Simulation summary

crystal  space group  system  theory  remark  calculated E_gap [eV]  experiment
bismuth tellurochloride  P63mc  uniaxial strain ε = +0.75% along [0001]  rVV10  -  1.02  unstrained BiTeCl (polar hexagonal layered, P63mc): band gap = 0.7 eV (optical spectroscopy)
chromium(II,III) fluoride  C2/c  alternating spin-up and spin-down (110) planes  PBE  -  0.64  -
lutetium tantalate  P2/c  uniaxial strain ε = -0.75% along [100]  PBE  -  4.35  -
AgInGe2O6  R-3  -  HSE06  -  2.83  -
InBPSb  Pmm2  -  WC  -  0.00  -
BaSiSb2  P3m1  -  SCAN  -  0.00  -
ordered Hf0.5Zr0.5S2  -  2D sheet  GLLB-SC  -  2.20  -
Hf3Si3N8  Pm  -  PBEsol  -  2.11  -
Ba4Bi3  I-43d  -  PW91  -  0.00  -
Ruddlesden-Popper Sr2ZrO4  I4/mmm  -  GW (G0W0@PBE)  -  4.97  -
gallium(III) telluride  R-3m  -  LDA (VWN)  -  0.00  Ga2Te3 (F-43m): band gap = 1.1 eV (298 K)
hafnium oxide  Pbca  -  LDA  -  3.81  HfO2 (phase not stated): band gap = 5.8 eV
Mo3S4Te2  -  2D sheet, -1.6% uniaxial strain along the shortest lattice vector  GLLB-SC  -  2.11  -
InGaAsSb  Pmm2  on the lattice of InAlAsSb  PBEsol  -  0.00  -
WTaS2Se2  P-6m2  -  optB88-vdW  -  0.00  -
ordered Sn1.5Ge0.5SiN4  Pm  -  PBE  -  1.05  -
Ag3Bi2SbSe6  P-3m1  in the Ag3Bi2SbS6 lattice  r2SCAN  -  0.16  -
ordered Sc0.25Ga0.5Al0.25N  P-42m  -  r2SCAN  -  3.00  -
In4Ga2PNAs4  C222  -  LDA  -  0.00  -
Y3GaO6  Cmc21  uniaxial strain ε = -0.5% along [001]  PBE  -  3.84  unstrained Y3GaO6 (Cmc21): band gap = 5.49 eV (powder, UV-visible absorption)
Ge7Si3  R3m  +4.5% uniaxial strain along [0001]  HSE06  -  0.58  -
MgSn7O8  I4mm  shear strain of +5.4% between the [100] and [001] directions  PBE+D3(BJ)  doubtful: the gap is so narrow that the bands may be crossed or inverted  0.06  -
Ta2Nb2ZrMoN6  P-6  in the Ta2Nb2VMoN6 lattice  PBE  -  0.00  -
Cr2MoN3  P-62c  -  BLYP  -  0.00  -